pyrite-type palladium diselenide, (111) biaxial strain, ε = -1.5% | DFT-LDA | density of states within about 0.4 eV of the Fermi level 0.559 states/eV per atom
BiFeO$_3$ (bismuth ferrite) (space group R3c, no. 161), magnetic ordering: ferromagnetic | DFT (PBEsol) | density of states within about 0.2 eV of the Fermi level 0.581 states/eV per atom | largest spin moment on one atom 2.823 μB [measured: BiFeO3 (rhombohedrally distorted perovskite, R3c): ordered moment = 4.11 μB (single crystal, for Fe)]
B$_3$SbAs$_2$ (space group Imm2, no. 44) | GLLB-SC | calculated band gap 1.24 eV
ordered Si$_{0.5}$Ge$_{0.5}$ (space group P6$_3$/mmc, no. 194) | optB88-vdW | formation energy 0.46 eV/atom
WHfN$_2$ (space group P3m1, no. 156) | DFT (PBE) | density 14.66 g/cm³ | mean distance to the nearest neighbour 2.228 Å | lattice constant a 2.949 Å | lattice constant c 23.48 Å | mean distance from the Hf site to its 6 nearest neighbours 2.285 Å
GaBi$_2$ScO$_6$ (space group R-3, no. 148), (0001) biaxial strain, ε = -2% | DFT (PBEsol) | strain normal to the (0001) plane 1.171 %
HfTaO4 (space group R-3m) | MACE-MPA-0 (machine-learned potential) | shear modulus (Hill average) 88.62 GPa | Young's modulus (Hill average) 240.6 GPa | elastic constant C11 388.9 GPa | elastic constant C12 198.8 GPa | elastic constant C13 254.5 GPa | elastic constant C33 339.8 GPa
ordered Sn$_{0.75}$Ge$_{0.25}$ (space group P-4m2, no. 115), (001) biaxial strain, ε = -2.4% | PET-OMAD-S (machine-learned potential) | energy relative to the unstrained cell 6.687 meV/atom | mean in-plane stress, positive in tension -1.432 GPa
AlCuCo (space group Imma, no. 74), P = 12 GPa | DFT (PBEsol) | longest distance from Co to its first shell of neighbours 2.308 Å | change in volume -6.122 %
PtNbSe$_2$Te$_2$ (space group P2/m, no. 10) | PBE+D3(BJ) | density of states within about 0.2 eV of the Fermi level 0.726 states/eV per atom
GaAlNP (space group P3m1), +1% biaxial strain in the (0001) plane | hybrid DFT (HSE06) | calculated smallest direct gap 0.174 eV
Be$_2$NaGe$_2$ (space group P4/nmm, no. 129) | WC | calculated band gap 0.00 eV
ordered Mg$_{0.5}$Zn$_{0.5}$Se (space group P-4m2, no. 115) | GW (G₀W₀@PBE) | calculated band gap 3.07 eV
Sn$_3$Pb$_4$Se$_7$ (space group R-3m, no. 166) | vdW-DF (remark: doubtful) | electron effective mass 0.14 m_e
ordered In$_{0.5}$Al$_{0.5}$N (space group P3m1, no. 156) | PBE+D3(BJ) | calculated band gap 1.00 eV [measured: In0.5Al0.5N (alloy, wurtzite, P63mc): optical gap = 2.56 eV (film, sputtered on sapphire, degenerate n-type 10^20-10^21 cm-3, Burstein-Moss shifted)]
NaLiSb2F12 (space group R-3m) | DFT (PBE) | formation energy -2.53 eV/atom
GaVSn2 (space group R3m) | rev-vdW-DF2 | formation energy 0.24 eV/atom
TiZrBa$_2$O$_6$ (space group Fm-3m, no. 225) | DFT (PBE) | formation energy -3.19 eV/atom
PtSnS$_4$, nanosheet | GLLB-SC | electron effective mass 0.54 m_e
Ca2Bi2Te5 (space group P-3m1) | r2SCAN+rVV10 (remark: without LO-TO splitting) | highest zone-center phonon 202 cm-1
beta-tin | LAK | resistivity times mean free path, ρλ (in the basal plane) 8.611 10⁻¹⁶ Ω m² | resistivity times mean free path, ρλ (along c) 10.39 10⁻¹⁶ Ω m²
AuPt (space group P-6m2, no. 187) | PW91 | volume 16.7 Å³/atom
dhcp aluminum | DFT (PBEsol) | lowest optical phonon at the zone centre (negative if imaginary) 84.71 cm⁻¹
Nb$_2$ZrPb$_3$O$_9$ (space group Pm, no. 6) | DFT (PBE) | density 8.203 g/cm³ | mean distance to the nearest neighbour 2.153 Å | lattice constant a 5.901 Å | lattice constant b 4.122 Å | lattice constant c 9.163 Å | β of the conventional cell 108.7 °